Computed values

With HSE06, we obtain for Al4Sb2Te2Se (Cc) a computed band gap of 2.29 eV.

Calculations on cadmium hydroxyfluoride (P212121) with r2SCAN yield a computed band gap of 2.60 eV.

Calculations on ZnAlCrS4 (P4122) with HSE06 yield a computed band gap of 2.89 eV.

With r2SCANh, we obtain for Ca15Zn4BeO20 (P1) a computed band gap of 4.54 eV.

Calculations on Zn24S23 (Pm) with G0W0 with spin-orbit coupling yield a computed band gap of 3.39 eV.

With r2SCANh, we obtain for La8Ta6WSiO32 (P1) a computed band gap of 4.07 eV.

Calculations on In2SeS2 (I41/amd) with HSE06 yield a computed band gap of 1.29 eV.

Calculations on hexagonal InGaO3 (P63/mmc) with HSE06 yield a computed band gap of 3.28 eV. In experiments on InGaO3 (β-Ga2O3 type, C2/m), the band gap is 3.3 eV (approximate).

With r2SCAN+rVV10, we obtain for NaGaSnP2 (R3m) a computed band gap of 0.83 eV.

Calculations on SbAsTe3 (C2/m) with HSE06 yield a computed band gap of 0.84 eV.

Calculations on Cu2SiTe3 (Cmc21) with HSE06 yield a computed band gap of 1.05 eV.

With DD-RSH-CAM with spin-orbit coupling, we obtain for GeSi3C4 (Pmn21) a computed band gap of 3.44 eV.

With r2SCANh, we obtain for CuTaO3 (Pnma) a computed band gap of 1.76 eV. Measurements on CuTaO3 (R-3c) find a band gap of 2.23 eV (powder, diffuse reflectance).

Calculations on MoTeO6 (P21) with HSE06 yield a computed band gap of 3.77 eV.

Calculations on Ca23ZrW7PoO48 (P-1) with r2SCANh yield a computed band gap of 2.10 eV.

With HSE06, we obtain for MgCdBe2S4 (Pc) a computed band gap of 4.21 eV.

Calculations on LiSc2Ti2N5 (P41) with HSE06 yield a computed band gap of 1.73 eV.

With HSE06, we obtain for LiMg5NbO8 (Immm) a computed band gap of 5.37 eV.

Calculations on Cs4Li3MgBiTe3 (C2/m) with HSE06+D3 yield a computed band gap of 2.01 eV.

Calculations on Sr2CuScO3Se (P4/nmm) with HSE06 yield a computed band gap of 2.78 eV. Experiment gives Sr2CuScO3Se (P4/nmm) a band gap of 2.95 eV (powder, diffuse reflectance).

Calculations on Ni3Cu2 (C2/m) with r2SCAN yield a computed band gap of 0.00 eV.

Calculations on NaSiO(OH)3 (P213) with HSE06 yield a computed band gap of 6.58 eV.

Calculations on Rb2SrSnO4 (I-4) with HSE06 yield a computed band gap of 4.10 eV.

With r2SCAN, we obtain for La5RuS4 (I4/m) a computed band gap of 0.00 eV.

With HSE06, we obtain for MgNi2Si2 (P-3m1) a computed band gap of 0.00 eV.

With G0W0 with spin-orbit coupling, we obtain for LaZn3As3 (P63/mmc) a computed band gap of 0.53 eV.

Calculations on Ga14TcSiN16 (Cm) with HSE06 yield a computed band gap of 1.26 eV.

With r2SCAN+rVV10, we obtain for Ba13B66 (P4/mmm) a computed band gap of 0.00 eV.

With r2SCAN+rVV10, we obtain for KInGe4Se6S4 (C2221) a computed band gap of 2.20 eV.

With HSE06, we obtain for LiGdHg6Cd4Te4Se8 (P1) a computed band gap of 1.08 eV.

Calculations on YGaTe (P-3m1) with r2SCAN+rVV10 yield a computed band gap of 0.00 eV.

With G0W0 with spin-orbit coupling, we obtain for HgCd3TeS3 (Cm) a computed band gap of 1.44 eV.